Benchmark for α-MnGa2S4

Néel temperature: calculated: r2SCAN 32 K | experiment: 23.5 K (alpha, monoclinic)
Volume: calculated: r2SCAN 20.98 Å³/atom | experiment: 20.77 Å³/atom (diffraction)
Density: calculated: r2SCAN 3.65 g/cm³ | experiment: 3.6 g/cm³ (α, X-ray density)